Formula, Symmetry, Case, measured, Theory, Remark, Result
CuY₃GeSe₇, No. 173, -, -, DD-r2SCANH, -, calculated widest gap near the Fermi level 2.221 eV; calculated gap between filled and empty levels 2.221 eV
bismuth tantalum oxide Bi₃TaO₇, No. 20, -, -, DFT-PBEsol, -, calculated widest gap near the Fermi level 2.316 eV; calculated gap between filled and empty levels 2.316 eV
BeCd3Te4, P-43m, "Se substituting for Te, 1 in 16", -, DFT-PBEsol, -, calculated widest gap near the Fermi level 1.185 eV; calculated gap between filled and empty levels 1.185 eV
Mg2Cd2Se3Te, Cm, "neutral Cd-on-Mg antisite (site 1 of 2), 32-atom cell", -, HISS+SOC, -, calculated widest gap near the Fermi level 2.058 eV; calculated gap between filled and empty levels 2.058 eV
delafossite AgInO2, R-3m, "Sb substituting for In, 25% Sb", "undoped AgInO2 (α, delafossite, R-3m): band gap 1.92 eV", DFT-r2SCAN, -, calculated widest gap near the Fermi level 1.056 eV; calculated gap between filled and empty levels 1.056 eV
YBaBSe₄, No. 11, "chlorine substitutional on selenium (site 1 of 3), 1-in-16 replacement", -, DFT-HSE06, -, calculated widest gap near the Fermi level 1.055 eV; calculated gap between filled and empty levels 1.055 eV; net spin moment of the cell 1 μB; largest spin moment on one atom 0.252 μB
copper mercury oxide Cu₂HgO₄, No. 141, "neutral interstitial hydrogen atom, supercell size: 28 atoms", -, DFT-HSE06, -, calculated widest gap near the Fermi level 1.859 eV; calculated gap between filled and empty levels 0.000 eV
yttrium scandium gallium nitride YSc₂Ga₃N₆, No. 12, -, -, DFT-r2SCAN, -, calculated widest gap near the Fermi level 1.858 eV; calculated gap between filled and empty levels 1.858 eV
TaCaNO₂, No. 140, -, "TaCaNO2 (perovskite, Pnma): optical gap 2.4 eV (powder, from absorption onset wavelength, diffuse reflectance)", DFT-HSE06, -, calculated widest gap near the Fermi level 2.342 eV; calculated gap between filled and empty levels 2.342 eV
TiZnSiO₅, No. 9, "indium substitutional on zinc, 1-in-4 replacement", -, DFT-HSE06, -, calculated widest gap near the Fermi level 3.023 eV; calculated gap between filled and empty levels 1.683 eV; net spin moment of the cell 1 μB; largest spin moment on one atom 0.744 μB
HfSnGe2O8, Cmmm, -, -, DFT-HSE06, -, calculated widest gap near the Fermi level 3.737 eV; calculated gap between filled and empty levels 3.737 eV
Sc2In2GaN5, R-3m, "neutral In vacancy, 30-atom cell", -, DFT-PBEsol, "doubtful: the moment doesn't fit the electron count, so bands are partly filled on this k-mesh", calculated widest gap near the Fermi level 1.770 eV; calculated gap between filled and empty levels 0.000 eV
Cs2TeOF4, Cmcm, "Se substituting for Te, 1 in 4", -, DFT-HSE06, -, calculated widest gap near the Fermi level 6.659 eV; calculated gap between filled and empty levels 6.659 eV
indium gallium phosphide InGa₅P₆, No. 115, "neutral interstitial copper atom, supercell size: 24 atoms", -, DFT-PBEsol, -, calculated widest gap near the Fermi level 0.450 eV; calculated gap between filled and empty levels 0.000 eV
tungstia, No. 113, "zinc substitutional on tungsten, 1-in-8 replacement", "undoped WO3 (monoclinic, P21/c): band gap 2.61 eV (powder, UV-vis diffuse reflectance)", DFT-PBEsol, doubtful: the cell isn't fully relaxed, calculated widest gap near the Fermi level 0.729 eV; calculated gap between filled and empty levels 0.000 eV
Cd₃Mg₂Se₂Te₃, No. 119, "bismuth substitutional on magnesium, 1-in-6 replacement", -, DFT-PBEsol, "doubtful: the moment doesn't fit the electron count, so bands are partly filled on this k-mesh", calculated widest gap near the Fermi level 0.997 eV; calculated gap between filled and empty levels 0.000 eV